Within DFT-LDA, ZnCd5W2N8 [P1] is found to have a harmonic mean of the directional hole effective masses of 1.286 mₑ.
Within DFT (PBEsol), ScCoSi(010) [Pnma] (film thickness 4.0 Å) is found to have a D(E) averaged from about 0.2 eV below to about 0.2 eV above EF of 0.913 states/eV per atom.
N substituting for O in corundum-type Rh2O3 (N doping level: 16.7%) was studied in DFT (PBEsol), where its computed widest band gap in the vicinity of the Fermi level equals 0.367 eV and its computed E_LUMO − E_HOMO equals 0.000 eV. In the lab, undoped Rh2O3 (corundum, R-3c) shows an optical gap of 1.22 eV (298 K, indirect, reflectance).
Neutral Ga on the P site (site 2 of 4) in ordered Ga0.25Al0.75P [P1] (32-atom host supercell) was studied in DFT (PBEsol) (remark: doubtful: it relaxed to a cell whose proportions differ from the given one's by over 8%), where its M_tot per cell equals 1.984 μB and its largest atomic spin magnetic moment equals 0.340 μB.
SiGeCOS [Cc] was studied in MACE-MPA-0 (machine-learned potential), where its shear modulus (VRH average) equals 32.01 GPa, its polycrystalline Young's modulus (Hill) equals 77.93 GPa, its maximum zone-centre vibrational frequency of the computational cell equals 809.0 cm-1, its mixing enthalpy with respect to Cc Ge2COS and Cc Si2COS equals -12.74 meV per atom, its isotropic Poisson ratio (VRH) equals 0.217 and its polycrystalline P-wave velocity equals 5.334 km/s.
Within PET-OMat-S (machine-learned potential), a neutral Ge-on-Sb antisite in Ge2SbGaTe5 [P3m1] (36-atom cell, from the pure elements) (remark: doubtful: it includes the strain energy of another functional's geometry) is found to have a formation energy E_f of 0.22 eV.
ordered TaAs0.25P0.75 [C2] was studied in PET-OMat-S (machine-learned potential), where its shear modulus (VRH average) equals 109.8 GPa, its polycrystalline Young's modulus (Hill) equals 279.1 GPa, its maximum zone-centre vibrational frequency of the computational cell equals 397.9 cm-1, its mixing enthalpy with respect to I41md TaAs and I41md TaP equals 12.01 meV per atom, its isotropic Poisson ratio (VRH) equals 0.271 and its polycrystalline P-wave velocity equals 5.553 km/s.
Within HSE06@PBE, Al3Ga5Te2Se3S3 [P3m1] is found to have a computed E_gap of 1.26 eV.
NaCl-type SnS was studied in DFT (PBEsol), where its maximum zone-centre vibrational frequency of the computational cell equals 109.7 cm-1.
Zr substituting for Nb in NbCrP [Pnma] (Zr doping level: 12.5%) was studied in DFT (PBE) (remark: doubtful: the cells may differ in a second way, such as a distortion that only some of them made, so their differences needn't come from the stated change), where its D(E) averaged from about 0.4 eV below to about 0.4 eV above EF equals 0.829 states/eV per atom, its spin polarisation near the Fermi level equals 19.09 %, its M_tot per cell equals 9.395 μB and its largest atomic spin magnetic moment equals 1.306 μB.
A freestanding sheet of ordered MoS1.5Se0.5 [P2_1/m] (1 ML) was studied in r2SCAN+D3(BJ) (remark: doubtful), where its electron affinity equals 4.44 eV.
Sn substituting for Sc (site 1 of 3) in YSc3O6 [R3] (1 in 12) was studied in DFT-LDA, where its computed widest band gap in the vicinity of the Fermi level equals 2.774 eV and its computed E_LUMO − E_HOMO equals 0.000 eV.
NbN [Amm2] ((10-10) biaxial strain, ε∥ = -1.2%) was studied in WC, where its D(E) averaged from about 0.4 eV below to about 0.4 eV above EF equals 0.138 states/eV per atom.
A neutral missing Se atom (site 3 of 3) in ordered WS0.5Se1.5 [Pmn2_1] (24-atom host supercell) was studied in PBE+D3(BJ), where its average outward displacement of the defect's nearest neighbors equals -0.080 Å and its largest host-atom relaxation distance equals 0.134 Å.
Within DFT (PBE), TiCo6Si2Ge4 [P-6m2] is found to have a D(E) averaged from about 0.4 eV below to about 0.4 eV above EF of 0.778 states/eV per atom and a mixing enthalpy with respect to P6/mmm TiCo6Ge6 and P6/mmm TiCo6Si6 of 1.067 meV per atom.
Ga substituting for Hg in a sheet of HgSO4 (1 out of 4) was studied in MS2 (remark: doubtful), where its ionization potential equals 6.48 eV.
Cl substituting for S (site 4 of 7) in W2Mo2S7Se [Cm] (1 in 14) was studied in PBE+D3(BJ), where its a-axis lattice constant equals 25.07 Å, its b-axis length equals 3.158 Å, its c lattice constant equals 5.480 Å, its mean distance between the dopant and its 3 nearest neighbours equals 2.509 Å and its per-atom volume change ΔV/V0 equals -0.107 %.
Neutral interstitial Li in ordered Sc0.75In0.25N [Pmmm] (32-atom host supercell) was studied in DFT-LDA (remark: doubtful), where its M_tot per cell equals 0.083 μB and its largest atomic spin magnetic moment equals 0.004 μB.
The (100) surface of rutile HfO2 [P42/mnm] (12.0 Å film) was studied in DFT (PBEsol), where its surface energy γ equals 1.42 J/m^2.
Within DFT (PBEsol), C substituting for N in gamma-Si3N4 (C doping level: 3.12%) is found to have a computed widest band gap in the vicinity of the Fermi level of 2.467 eV and a computed E_LUMO − E_HOMO of 0.000 eV. Measurements on undoped Si3N4 (cubic spinel, Fd-3m) find a band gap of 4.8 eV (powder, soft X-ray absorption and emission spectroscopy).
InGaO3 [R32] was studied in DFT (PBE), where its atomic volume equals 11.6 A^3/atom. Experimentally, InGaO3 (P63/mmc) has a volume of 11.42 Å³/atom (diffraction).
A freestanding sheet of InSbSTe2 [R3m] (N = 2 layers) was studied in PBE+D3, where its computed min. direct gap equals 0.768 eV.
Within DFT (PBEsol), ordered PdGe0.5Si0.5 [Pmn2_1] is found to have a formation energy of -0.56 eV atom⁻¹.
A neutral native Ag interstitial in rock-salt AgCl (32-atom host supercell) was studied in DFT (PBE), where its largest host-atom relaxation distance equals 0.396 Å.
The (110) surface of CaSO4 [F-43m] (9.0 Å film) was studied in DFT (PBEsol), where its surface energy γ equals 0.39 J/m^2.
C11b WSi2 was studied in DFT (PBEsol), where its a-axis lattice constant equals 3.205 Å and its c lattice constant equals 7.828 Å. Experiment gives it a = 3.211, c = 7.829 Å (C11, tetragonal).
CaHgF4(100) [Cmmm] (film thickness 10.9 Å) was studied in DFT (PBEsol), where its mean NN distance equals 2.235 Å, its distance between the top and bottom atomic planes of the slab equals 9.888 Å and its closest atom–atom distance equals 2.160 Å.
A freestanding sheet of pyrochroite H2MnO2 (N = 3 layers) was studied in HSE06 hybrid DFT (remark: not the ground state), where its ionization potential equals 3.42 eV.
Sn substituting for Nb in TiNbCo4 [F-43m] (1 in 4) was studied in DFT (PBEsol), where its a-axis lattice constant equals 6.610 Å, its mean distance between the dopant and its 16 nearest neighbours equals 2.802 Å and its per-atom volume change ΔV/V0 equals 0.828 %.
BaFe2S3 [Cmcm] was studied in PET-OMat-S (machine-learned potential), where its atomic volume equals 21.0 A^3/atom. As measured, it has a volume of 21.70 Å³/atom (diffraction).
alpha-PtO2 [P-3m1] was studied in HSE03, where its computed E_gap equals 2.63 eV. Experiment gives PtO2 (P-3m1) a band gap of 1.8 eV (nanostructure, quoted from Jin et al.).
α-Sn was studied in DFT (PBEsol), where its D(E) averaged from about 0.2 eV below to about 0.2 eV above EF equals 0.070 states/eV per atom.